1. orthorhombic LiGaVS₄ [Imma], +3% isotropic strain within the (100) plane: SevenNet-l3i5 (machine-learned potential) V/N 19.4 Å^3/atom
2. fluorite CaF₂, +0.5% isotropic strain within the (001) plane: PET-MAD-S 1.6+D3(BJ) (machine-learned potential) V/N 13.4 Å^3/atom; vs lab value: unstrained CaF2 (Fm-3m): volume = 13.59 Å³/atom (298 K, diffraction)
3. trigonal Mo₂Co₂NiSi₄ [P3m1], +1.5% isotropic strain within the (0001) plane: PET-MAD-S 1.6 (machine-learned potential) V/N 13.9 Å^3/atom
4. orthorhombic MgSiO₃ [Pbcn]: LDA V/N 10.5 Å^3/atom; vs lab value: volume = 10.75 Å³/atom (diffraction)
5. orthorhombic ordered Ga₀.₇₅Al₀.₂₅As [Amm2]: PET-OMat-S+D3(BJ) (machine-learned potential) V/N 22.9 Å^3/atom
6. tetragonal Co₃Ni₃Cd₂C₂ [P4mm], +1% isotropic strain within the (110) plane: PBE V/N 11.5 Å^3/atom
7. PbSiGe2 [F-43m]: PET-OMAD-S (machine-learned potential) V/N 26.1 Å^3/atom
8. trigonal ordered Cd₀.₅Zn₀.₅O [P3m1]: LDA V/N 13.5 Å^3/atom